| formula | symmetry | system | measured | method | theoretical band gap [eV] |
|---|---|---|---|---|---|
| Ni6InGaN | I-4m2 | - | - | r²SCAN | 0.00 |
| In6N3P2As | Pmm2 | - | - | HSE | 0.00 |
| Pt2AgAuGa4 | Pm | +2% biaxial strain in (010), no Poisson relaxation | - | HISS+SOC | 0.00 |
| CdSrPBr | R3m | - | - | DSH | 2.32 |
| Al2NAs | Pmma | same cell size and shape as Al2NP | - | MN12-SX | 1.08 |
| HgInTeI | P3m1 | - | - | LDA | 0.53 |
| PdPtGe2S6 | Cm | - | - | rev-vdW-DF2 | 1.04 |
| Mg4Sn3 | Immm | +5.4% shear strain between [100] and [010] | - | HSE | 0.00 |
| C2H8FN4O4P | Cc | -2.4% uniaxial deformation along [001], cell otherwise fixed | - | r²SCAN+D3(BJ) | 5.54 |
| Li3RhH6 | C2/m | - | - | DD-r²SCANH | 4.88 |
| HfZrS2Se2 | Pm | - | - | HSE | 1.34 |
| ordered Hf0.5Ti0.5O2 | Pm | same cell size and shape as HfZrO4 | Hf0.5Ti0.5O2 (orthorhombic, Pbcn): optical gap = 3.42 eV (film, annealed, indirect allowed transition, XPS Hf:Ti 0.38:0.62, optical absorption) | QSGW | 4.60 |
| ZrFe5B2 | Immm | - | - | MS-B86bl | 0.00 |
| Ga7Sb3As4 | R3m | - | - | r²SCAN+SOC | 0.00 |
| Cu2HgSnS4 | I-42m | - | optical gap = 0.9 eV (at an unstated temperature) | N12-SX | 0.74 |
| chalcopyrite copper gallium ditelluride | - | +0.5% [110] uniaxial strain | unstrained CuGaTe2 (chalcopyrite, I-42d): band gap = 1.23 eV | B1WC | 1.22 |